First-principles data

DFT (r2SCAN) predicts that SiGe (P6_3/mmc, #194) has an electronic density of states near the Fermi level (within about 0.2 eV) of 0.342 states/eV per atom, a mean Fermi velocity ⟨vF⟩ of 11.62 10⁵ m/s and an energy per atom referenced to the C2/m structure of 456.9 meV per atom.
PW91 gives delta-AuSn (under uniaxial strain of +1% in the [1-100] direction) an electronic density of states near the Fermi level (within about 0.2 eV) of 0.333 states/eV per atom and a mean Fermi velocity ⟨vF⟩ of 11.26 10⁵ m/s.
MS2 gives RuRhGa2 (Fm-3m) an electronic density of states near the Fermi level (within about 0.2 eV) of 0.268 states/eV per atom and a mean Fermi velocity ⟨vF⟩ of 8.417 10⁵ m/s.
DFT-PBE gives Zr2MoN3 (P-3m1, #164) (under uniaxial strain of -0.8% in the [0001] direction) an electronic density of states near the Fermi level (within about 0.2 eV) of 0.503 states/eV per atom.
optB88-vdW gives L10 iron platinum (P4/mmm, #123) an electronic density of states near the Fermi level (within about 0.2 eV) of 0.682 states/eV per atom, a mean Fermi velocity ⟨vF⟩ of 4.955 10⁵ m/s, a spin polarisation near the Fermi level of -44.13 % and a largest local spin magnetic moment μ_spin of 2.932 μB. Measurements on it find an ordered moment of 2.8 μB (for Fe, by neutron diffraction, on a bulk sample).
DFT (r2SCAN) gives HfZr3N4 (C2/m, #12) an electronic density of states near the Fermi level (within about 0.2 eV) of 0.311 states/eV per atom.
DFT (r2SCAN) predicts that hcp Sc (P63/mmc) has an electronic density of states near the Fermi level (within about 0.2 eV) of 1.935 states/eV per atom and a mean Fermi velocity ⟨vF⟩ of 2.356 10⁵ m/s.
PBE+D3(BJ) gives CuSb2GaS5 (P3m1, #156) an electronic density of states near the Fermi level (within about 0.2 eV) of 0.182 states/eV per atom.
DFT-PBE predicts that R8 germanium has an electronic density of states near the Fermi level (within about 0.2 eV) of 0.137 states/eV per atom, a G_Hill of 38.81 GPa, a Hill-averaged Young's modulus of 94.39 GPa, an energy relative to the lonsdaleite phase of 124.7 meV per atom, a VRH Poisson's ratio of 0.216 and an empirical Vickers hardness estimate of 5.860 GPa. When Ge (Fd-3m) is measured, the shear modulus is 54.8 GPa, the Young's modulus is 133 GPa (single crystal, 298 K, whisker, along its axis) and the microindentation hardness is 800 kgf/mm² (single crystal). When Ge (diamond cubic, Fd-3m) is measured, the Poisson's ratio is 0.278 (125 to 375 K).
PW91 predicts that NbMoN2 (P-3m1, #164) (-3% axial strain along [0001] at fixed cross-section) has an electronic density of states near the Fermi level (within about 0.2 eV) of 0.371 states/eV per atom.
DFT-PBE gives a two-dimensional (2D) nanosheet of WVS2Te2 an electronic density of states near the Fermi level (within about 0.2 eV) of 0.569 states/eV per atom, a spin polarisation near the Fermi level of -25.81 % and a largest local spin magnetic moment μ_spin of 0.293 μB.
DFT (r2SCAN) predicts that zinc tin arsenide (R3m, #160) has an electronic density of states near the Fermi level (within about 0.2 eV) of 0.031 states/eV per atom.
DFT-PBE predicts that Mn2FeCo (Pmmm, #47) (+1.5% (001) biaxial strain) has an electronic density of states near the Fermi level (within about 0.2 eV) of 1.220 states/eV per atom, a mean Fermi velocity ⟨vF⟩ of 2.254 10⁵ m/s, a spin polarisation near the Fermi level of 49.90 % and a largest local spin magnetic moment μ_spin of 2.266 μB.
DFT-PBEsol predicts that FeCo3PdNi3 (P-4m2, #115) (+2.4% axial strain along [001] at fixed cross-section) has an electronic density of states near the Fermi level (within about 0.2 eV) of 1.154 states/eV per atom, a spin polarisation near the Fermi level of -71.37 % and a largest local spin magnetic moment μ_spin of 2.615 μB.
r2SCAN+rVV10 gives CrTi3ZrN5 (I4mm) an electronic density of states near the Fermi level (within about 0.2 eV) of 0.351 states/eV per atom, a spin polarisation near the Fermi level of -7.37 % and a largest local spin magnetic moment μ_spin of 2.273 μB.
PBE+D3(BJ) predicts that NbWS4 (Cm, #8) (+2.4% biaxial strain in (100), no Poisson relaxation) has an electronic density of states near the Fermi level (within about 0.2 eV) of 0.431 states/eV per atom, an energy relative to the unstrained structure of 15.79 meV per atom and an average in-plane stress (σxx + σyy)/2 (tensile > 0) of 5.943 GPa.